Calculations on TiP (P63/mmc) with PBE yield a magnetic moment of 0.1 μB/atom.
Calculations on FeNi2 (I4/mmm) with LAK yield a magnetic moment of 1.4 μB/atom. Experimentally, FeNi2 (alloy, Fm-3m) has a saturation moment per atom of 1.444 μB (2 K, SQUID).
Calculations on Na2CaVF7 (Imma) with PBE+U yield a magnetic moment of 0.2 μB/atom.
Calculations on CoAg2Cu2 (R3m) (+1.5% biaxial strain in the (0001) plane) with r2SCAN yield a magnetic moment of 0.4 μB/atom.
Calculations on ordered VW0.5Mo0.5S4 (P-6m2) (-3% equibiaxial strain in (0001), other strain components zero) with PBE+D3(BJ) yield a magnetic moment of 0.1 μB/atom.
With r2SCAN, we obtain for iron (I4/mmm) (+2.4% equibiaxial strain in (001), other strain components zero) a magnetic moment of 0.0 μB/atom. In the lab, Fe (bct, I4/mmm) shows a saturation moment per atom of 2.2 μB (40 K, 0.8 nm film on MgO(001), Au capped, polarised neutron reflection).
With r2SCAN, we obtain for SrFe2HfO6 (R3) (biaxially strained by +2% in the (0001) plane) a magnetic moment of 0.0 μB/atom.
With r2SCAN, we obtain for iron(II) oxide (P4_2/mmc) (remark: not the ground state; doubtful) a magnetic moment of 2.0 μB/atom.
Calculations on GdCo5 (P6/mmm) (uniaxially strained by -3% along [0001]) with LAK yield a magnetic moment of 2.6 μB/atom. Experimentally, unstrained GdCo5 (hexagonal, P6/mmm) has a saturation moment per atom of 0.2 μB (0 K).
With PBE, we obtain for MgMn5S3Se3 (P3m1) (biaxially strained by +3% in the (10-10) plane) a magnetic moment of 2.1 μB/atom.
With AM05, we obtain for nickel (I4/mmm) (under an applied pressure of 4 GPa) a magnetic moment of 0.6 μB/atom. In the lab, Ni (Fm-3m) at ambient pressure shows a saturation moment per atom of 0.6155 μB.
Calculations on TaMoIrCo5 (Amm2) (+1% biaxial strain in the (001) plane) with r2SCAN (remark: doubtful) yield a magnetic moment of 0.4 μB/atom.